Calculated properties

Ba4NiAgO8 (Cmmm) by HSE → net magnetic moment 0.02 μB per atom
CaCr2S4 (P2/m), magnetic configuration: parallel by r²SCAN → net magnetic moment 0.86 μB per atom
Fe2PtAl3 (P4/mmm), -2% uniaxial strain along [100] by DFT-LDA → net magnetic moment 0.08 μB per atom
Ba2Ni3O5 (Cmmm) by GGA-PBEsol → net magnetic moment 0.10 μB per atom
ScMn2B6 (Immm), ferromagnetic (010) planes stacked antiferromagnetically by DFT-LDA → net magnetic moment 0.00 μB per atom
Hf3VS8 (R-3m) by r2SCAN+D3(BJ) → net magnetic moment 0.08 μB per atom
NbFe4Rh (F-43m), magnetic configuration: parallel by r²SCAN → net magnetic moment 1.69 μB per atom
LaVNO (P4/mmm) by LDA (VWN) → net magnetic moment 0.00 μB per atom
V3GeO8 (Immm) by HSE → net magnetic moment 0.25 μB per atom
HfMnCoPt (Pmmm), -0.5% biaxial strain in the (001) plane by r²SCAN → net magnetic moment 1.00 μB per atom
Rb2CoF6 (Fm-3m), constrained to the Cs2CoF6 lattice by r²SCAN → net magnetic moment 0.56 μB per atom
CrTe3Se8 (P-3m1) by r2SCAN+rVV10 → net magnetic moment 0.17 μB per atom
MgCrRh2 (P4/mmm) by GGA-PBEsol → net magnetic moment 0.56 μB per atom
TiV3Te8 (R-3m), up-up-down magnetic order by DFT-LDA → net magnetic moment 0.09 μB per atom
LiVPO5 (Aem2) by revTPSS → net magnetic moment 0.12 μB per atom
L10 FePt, under 2 GPa pressure by r²SCAN → net magnetic moment 1.80 μB per atom [expt.: FePt (P4/mmm) at ambient pressure: net moment 1.7 μB/atom]
Fe8Li3ZnGe4 (I4/mmm) by GGA-PBEsol → net magnetic moment 0.87 μB per atom
cubic PbVO3, constrained to the BaVO3 lattice by GGA-PBEsol → net magnetic moment 0.08 μB per atom
Y3CoAg2 (P4/mmm) by GGA-PBEsol → net magnetic moment 0.10 μB per atom
rutile MoO2 (P42/mnm), +1.5% biaxial strain in the (110) plane, other dimensions held by GGA-PBEsol → net magnetic moment 0.65 μB per atom
ScMnPt4 (F-43m) by DFT-LDA → net magnetic moment 0.76 μB per atom
CrB-type MnB, +1.6% biaxial strain in (010), no Poisson relaxation by HSE → net magnetic moment 1.29 μB per atom [expt.: unstrained MnB (Cmcm): saturation moment per atom 0.77 μB (10 K, vibrating-sample magnetometry)]
ZrMn6GaPb5 (P-6m2) by GGA-PBEsol (remark: not the ground state) → net magnetic moment 1.03 μB per atom
Fe2Si (P-3m1), -0.5% biaxial strain in the (0001) plane by GGA-PBEsol → net magnetic moment 0.67 μB per atom
LaRuMnSi2 (I-4m2) by GGA-PBEsol → net magnetic moment 0.50 μB per atom
ErLi2Au3 (P4/mmm), constrained to the LaLi2Au3 lattice by r²SCAN → net magnetic moment 0.43 μB per atom
FeTe (P63/mmc) by SCAN → net magnetic moment 1.35 μB per atom
MnFe2Ni8 (C2/m), +3.6% [100] uniaxial strain, lateral dimensions fixed by GGA-PBEsol → net magnetic moment 1.23 μB per atom
MnBi2FeO6 (R-3) by GGA-PBEsol → net magnetic moment 0.70 μB per atom
Hf2TiVO8 (Pmm2), uniaxial [010] strain of +0.8% by r²SCAN → net magnetic moment 0.08 μB per atom
CsAuMnTe2 (Cmme), spin spiral with a rotation angle of 120° by DFT-LDA → net magnetic moment 0.00 μB per atom
NaMnAs2 (I4/mmm), under 1.5 GPa pressure by GGA-PBEsol → net magnetic moment 0.00 μB per atom